Calculated properties

HSE06@PBE predicts that an ordered In0.5Ga0.5P(11-20) slab (space group #156) (8.1 Å thin film) has a computed band-gap energy of 2.3 eV. In experiments on bulk In0.5Ga0.5P (alloy, F-43m), the band gap is 1.9 eV (298 K, direct, random alloy (disordered Ga/In)).

PBEsol gives a sheet of GeSSe (space group P2/m) (3 layers) a computed band-gap energy of 0.0 eV.

PBE+D3(BJ) predicts that Hg3Se2Te (space group #44) has a computed band-gap energy of 0.0 eV.

r2SCAN predicts that Ga2PN (space group #115) has a computed band-gap energy of 0.0 eV.

PBE0@PBE predicts that the (110) surface of zinc-blende CdSe (space group F-43m) (6.5 Å film) has a computed band-gap energy of 3.0 eV. When bulk CdSe (sphalerite, F-43m) is measured, the band gap is 1.7 eV (300 K, direct).

HSE06@PBE predicts that a two-dimensional crystal of Ge4S2SeTe (space group #6) (2-layer stack) has a computed band-gap energy of 0.6 eV.

HSE06+D3(BJ) predicts that a two-dimensional crystal of delta-GaSe (2-layer stack) has a computed band-gap energy of 2.3 eV. Experimentally, GaSe (P63mc) has a band gap of 3.5 eV (film, 1 layer, 77 K, scanning tunnelling spectroscopy).

HSEsol predicts that Rb2MgZnH6 (space group Fm-3m) has a computed band-gap energy of 1.2 eV.

WC gives the (001) surface of MgO (space group Fm-3m) (6.3 Å film) a computed band-gap energy of 3.6 eV. In the lab, bulk MgO (Fm-3m) shows a band gap of 7.7 eV (approximate).

PBEsol gives a CoAl3(11-20) slab (space group #166) (7.0 Å thin film) a computed band-gap energy of 0.0 eV.

PBE gives a thin (11-20)-oriented layer of NbN (thickness ≈ 9 Å, Ga substituted for the outermost Nb) a computed band-gap energy of 0.0 eV.

PBE gives the (010) surface of K2Au2GeSe4 (space group Fddd) (10.5 Å film) a computed band-gap energy of 1.5 eV.

HSEsol predicts that a sheet of PtSnMoSe6 (space group R3) (1 layer) has a computed band-gap energy of 0.7 eV.

rev-vdW-DF2 predicts that a sheet of Hf3SSe5 (space group Cm) (2 layers) has a computed band-gap energy of 0.6 eV.

LDA predicts that ZrNiAl-type YPdAl (remark: doubtful: it relaxed to a cell whose proportions differ from the given one's by over 8%) has a computed band-gap energy of 0.0 eV.

PBE+D3(BJ) gives kawazulite (Bi2SeTe2) (remark: doubtful: the gap is so narrow that the bands may be crossed or inverted) a computed band-gap energy of 0.0 eV. When it is measured, the band gap is 0.3 eV (n-type).

PBEsol predicts that Mg5ZnS6 (space group #157) has a computed band-gap energy of 3.1 eV.

HSE06@PBE predicts that Na3Ag2F5 (space group Immm) has a computed band-gap energy of 2.8 eV.

PBEsol predicts that Sc2SiGeO7 (space group #8) has a computed band-gap energy of 4.3 eV.

PBE gives wurtzite InP a computed band-gap energy of 0.7 eV. Experiment gives InP (P63mc) a band gap of 1.42 eV (nanostructure, 300 K, photoluminescence).

PW91 predicts that an ordered Sn0.5Ge0.5(11-20) slab (space group #186) (H-terminated 8.6 Å slab) has a computed band-gap energy of 0.8 eV.

HSE06 predicts that ScCuO2 (space group #12) has a computed band-gap energy of 3.6 eV. As measured, ScCuO2 (phase not stated) has a band gap of 3.5 eV.

HSE06@PBE gives a two-dimensional crystal of BiSbS3 (space group #160) (number of layers: 1) a computed band-gap energy of 1.4 eV.

PBE predicts that Heusler LiPd2Ge has a computed band-gap energy of 0.0 eV. As measured, it has a band gap of 0 eV (a metal, no gap).

HSE06@PBE gives a Te5Se(100) slab (space group #3) (5.8 Å thin film) a computed band-gap energy of 1.1 eV.

r²SCAN+rVV10 gives the (10-10) surface of Hg3Zn2CdS3Se3 (space group P31m) (12.4 Å film) a computed band-gap energy of 1.3 eV.

HSE06@PBE gives the (100) surface of InGa2N3 (space group Cmc21) (9.9 Å film) a computed band-gap energy of 2.3 eV.

r2SCAN gives a Pt2Mo-type VNi2(001) slab (space group #71) (7.5 Å thin film) a computed band-gap energy of 0.0 eV.

PBE0@PBE predicts that the (001) surface of rutile SnO2 (space group P42/mnm) (8.0 Å film) has a computed band-gap energy of 3.0 eV. In experiments on bulk SnO2 (tetragonal, P42/mnm), the band gap is 3.6 eV.

WC gives SnP (space group I4mm) a computed band-gap energy of 0.0 eV.

PBEsol gives the (001) surface of W3Mo2 (space group C2/m) (10.0 Å film) a computed band-gap energy of 0.0 eV.

WC gives a Li4Mg(100) slab (space group #12) (6.8 Å thin film) a computed band-gap energy of 0.0 eV.